Nd4Cu(TeO3)5Cl3 (C2): theory against experiment

Volume: calculated: r²SCAN 17.07 Å³/atom | experiment: 16.89 Å³/atom (293 K, diffraction)